DFT results

1. Ba3Ru2ZnO9 (space group P-3m1), Re substituting for Ru, site fraction 1/4: PBEsol density of states within about 0.4 eV of the Fermi level 0.473 states/eV per atom
2. BaS3 (space group Aea2), (100) surface, 13.7 Å film: LDA computed smallest direct gap 1.008 eV; vs experiment: BaS3 (P-421m): optical gap = 2.6 eV (give or take 0.1, at room temperature, from a Tauc plot of transmittance, on a polycrystalline film)
3. Cd2Sn2AsSb3 (space group C2), Al substituting for Cd, site fraction 1/8: HSE06 computed gap between filled and empty levels 0.000 eV
4. ZrIrAs (space group P-6m2): PET-MAD-S 1.6 (machine-learned potential) bulk modulus 186 GPa
5. Cs2NiPdC4N4Br2 (space group I4/mmm): r²SCANh computed band gap 3.04 eV
6. La8RuIrPt2 (space group P2/m): HSE06 density of states within about 0.4 eV of the Fermi level 0.762 states/eV per atom
7. ScPd5Zn4 (space group P4/mmm), (110) surface, 6.7 Å thick film: HSE06 work function 4.42 eV
8. ZrRuCo2B (space group P4/mmm): BEEF-vdW density of states within about 0.4 eV of the Fermi level 0.474 states/eV per atom, spin polarisation near the Fermi level -37.04 %, largest spin moment on one atom 0.542 μB
9. MgAl2O4 spinel (space group Fd-3m): PBEsol bulk modulus 192 GPa; vs experiment: bulk modulus = 202 GPa (spinel)
10. Ti4In (space group Immm), (010) surface, 5.8 Å film: r2SCAN density of states within about 0.2 eV of the Fermi level 1.627 states/eV per atom
11. Sc5Si3 (space group I4/mcm), (101) surface, 7.1 Å film: HSE06 (remark: doubtful: it includes the strain energy of another functional's geometry) surface energy 1.35 J/m²
12. RuIrNi2Al4 (space group R-3m), neutral Al-on-Ir antisite, 32-atom cell: PBEsol density of states within about 0.4 eV of the Fermi level 0.454 states/eV per atom